First-principles data

calcite-type InBO3, neutral In vacancy, 40-atom simulation cell | PBEsol | net spin moment of the cell 3 μB | largest spin moment on one atom 0.248 μB
K2WCl6 (space group Fm-3m), (111) surface, 17.3 Å film | PBE | work function 4.17 eV
hexagonal WMo2C3 (space group P-6m2, hexagonal), (11-20) slab, slab thickness = 5.8 Å | LDA | work function 4.69 eV
SrTaNO2 (space group C2/m) | PBEsol | lattice constant a 11.38 Å | lattice constant b 8.000 Å | lattice constant c 5.731 Å
zinc-blende AlAs, Ga substituting for Al, sublattice concentration 1/27 | HSE06 | calculated widest gap near the Fermi level 2.405 eV | calculated gap between filled and empty levels 2.405 eV; vs measured: undoped AlAs (F-43m): band gap = 2.16 eV (approximate)
rock-salt TiN (space group Fm-3m, cubic) | PBEsol | volume 9.4 Å³/atom; vs measured: volume = 9.51 Å³/atom (diffraction)
tetragonal CrFeAl2 (space group P4/mmm, tetragonal), Mo substituting for Cr, sublattice concentration 1/8 | LDA (remark: doubtful) | net spin moment of the cell 1.372 μB
monoclinic TaWS2Te2 (space group Cm, monoclinic), two-dimensional (2D) nanosheet, thickness 1 layer | LDA (remark: doubtful: it includes the strain energy of another functional's geometry) | formation energy -0.55 eV/atom
monoclinic ordered Ge0.5Si2.5N4 (space group Pm, monoclinic) | r2SCAN | lattice constant a 7.660 Å | lattice constant b 2.934 Å | lattice constant c 7.685 Å | β of the conventional cell 119.8 °
tetragonal Cu2CdSnTe4 (space group I-42m, tetragonal), neutral Cu vacancy, 32-atom supercell, referenced to the pure elements | r2SCAN | formation energy 0.43 eV
monoclinic Mg3AlCd3 (space group Cm, monoclinic) | optB86b-vdW (remark: doubtful: it includes the strain energy of another functional's geometry) | energy of mixing from Mg3Al4 and Mg3Cd4 in the C2/m structure 17.25 meV/atom
orthorhombic Na4CrSO8 (space group Amm2, orthorhombic) | HSEsol | calculated band gap 4.21 eV
cubic ordered In0.75Ga0.25N (space group P-43m, cubic) | PBE | bulk modulus 131 GPa
tetragonal Lu2VAsO8 (space group I-4m2, tetragonal) | PBE | hole mass (harmonic mean over directions) 4.706 m_e | highest zone-centre vibration of the computed cell 877.9 cm⁻¹
PdNiSi2, (010)-oriented slab, around 11 Å in thickness, indices relative to the ordered structure's axes, outermost Si exchanged for Sn | RPBE | work function 4.09 eV
tetragonal Hf5CN4 (space group I4/m, tetragonal), (110) slab, slab thickness = 10.2 Å | r2SCAN | work function 2.60 eV
hexagonal InGaSSe (space group P6_3mc, hexagonal), two-dimensional (2D) nanosheet, thickness 1 layer | r²SCAN+D3(BJ) | formation energy -0.65 eV/atom
orthorhombic YNiPt4 (space group Cmmm, orthorhombic) | PET-OMat-S (machine-learned potential) | volume 17.3 Å³/atom
rhombohedral MgCdTi2O6 (space group R3, rhombohedral) | PBEsol (remark: doubtful) | mean electron effective mass 2.46 m_e
MoS2, As substituting for S in a sheet, sublattice concentration 1/24 | optB88-vdW | work function 6.04 eV
TiNbO4 (space group I-4m2), (100) surface, 7.9 Å film | r2SCAN (remark: doubtful) | density of states within about 0.2 eV of the Fermi level 0.224 states/eV per atom
Pt2Al3 (space group P-3m1), Ga substituting for Al (6-fold site), 1 in 18 | SevenNet-0 (machine-learned potential) | substitution energy 0.68 eV
trigonal ordered In0.5Ga0.5Se (space group P-3m1, trigonal), two-dimensional (2D) nanosheet, thickness 1 layer | HSE06@PBE | calculated band gap 2.35 eV
tetragonal AgInSe2 (space group P4/nmm, tetragonal), (100) slab, slab thickness = 7.9 Å | PBEsol+D3(BJ) | electron affinity 4.48 eV
B4N3P (space group R-3m), sheet, 5 layers | PET-OMAD-S+D3(BJ) (machine-learned potential) | cleavage energy 0.42 J/m2
orthorhombic Al2CO (space group Ima2, orthorhombic), (010) slab, slab thickness = 7.8 Å | PBE | calculated smallest direct gap 0.573 eV
1T-NiTe2, (10-10) slab, slab thickness = 10.0 Å | PBEsol | surface energy 0.60 J/m2
cubic Li4Zn4As3P (space group P-43m, cubic) | LDA | hole mass (harmonic mean over directions) 0.153 m_e | shear modulus (Hill average) 50.71 GPa | Young's modulus (Hill average) 124.2 GPa | highest zone-centre vibration of the computed cell 399.1 cm⁻¹ | energy of mixing from LiZnAs and LiZnP in the F-43m structure 2.902 meV/atom | Poisson's ratio (Hill average) 0.224
monoclinic ordered Ta0.5Nb0.5N (space group Cm, monoclinic), Hf substituting for Nb (site 1 of 2), sublattice concentration 1/6 | PET-OMat-S (machine-learned potential) | substitution energy -0.89 eV
In6As3Sb2P (space group P31m) | PET-OMAD-S+D3(BJ) (machine-learned potential) | volume 28.7 Å³/atom
trigonal ordered InTe0.5Se0.5 (space group P3m1, trigonal) | LDA (remark: doubtful: it includes the strain energy of another functional's geometry) | formation energy -0.35 eV/atom
tetragonal Cs2Cd2I5Br (space group I4/mmm, tetragonal) | LDA | volume 38.6 Å³/atom